c-boron arsenide
functional: r2SCAN+rVV10
lattice constant a: 4.775 Å
measured: a = 4.78 Å (powder X-ray diffraction)

L12 PdCu3 (space group Pm-3m)
functional: BEEF-vdW
lattice constant a: 3.758 Å
measured: a = 3.662 Å (α', ordered Cu3Au type)

SbTeI (antimony telluroiodide) (space group C2/m)
functional: DFT-PBE
lattice constant a: 15.062 Å
lattice constant b: 4.302 Å
lattice constant c: 9.821 Å
cell angle β: 131.43 degrees
measured: a = 13.698, b = 4.229, c = 9.191 Å (monoclinic, single crystal, single-crystal XRD, on the paper's own axes)

EuCd2P2 (space group P-3m1)
functional: RPBE
lattice constant a: 4.410 Å
lattice constant c: 7.222 Å
measured: a = 4.325, c = 7.177 Å (trigonal CaAl2Si2-type, 298 K, XRD)

orthorhombic perovskite samarium orthoferrite
functional: hybrid DFT (HSE06)
lattice constant a: 5.617 Å
lattice constant b: 7.694 Å
lattice constant c: 5.372 Å
measured: a = 5.591, b = 7.711, c = 5.402 Å (295 K, powder XRD, on the paper's own axes)

Ba3Cr2O8 (space group R-3m)
functional: PBE+D3
lattice constant a: 5.746 Å
lattice constant c: 21.359 Å
measured: a = 5.741, c = 21.389 Å (298 K, powder X-ray diffraction)

kieserite-type FeSO4·H2O
functional: optB88-vdW
lattice constant a: 7.008 Å
lattice constant b: 7.652 Å
lattice constant c: 7.596 Å
cell angle β: 116.29 degrees
measured: a = 7.086, b = 7.554, c = 7.78 Å (monoclinic kieserite type (alpha), single crystal, 293 K, C2/c setting, single-crystal XRD, on the paper's own axes)

chalcopyrite manganese germanium diphosphide
functional: DFT (LDA)
lattice constant a: 5.227 Å
lattice constant c: 10.215 Å

B1 niobium carbide
functional: r2SCANh
lattice constant a: 4.470 Å
measured: a = 4.477 Å (rock salt)

TiS3 (titanium trisulfide) (space group P21/m)
functional: DFT (r2SCAN)
lattice constant a: 5.035 Å
lattice constant b: 3.414 Å
lattice constant c: 9.043 Å
cell angle β: 97.44 degrees
measured: a = 4.973, b = 3.405, c = 8.815 Å (powder XRD at room temperature, on the paper's own axes)

rock-salt MgS (space group Fm-3m)
functional: r2SCAN-L
lattice constant a: 5.172 Å
measured: a = 5.2 Å (298 K, X-ray powder diffraction)

fluorite-type CoSi2 (space group Fm-3m)
functional: rVV10
lattice constant a: 5.391 Å
measured: a = 5.364 Å (cubic)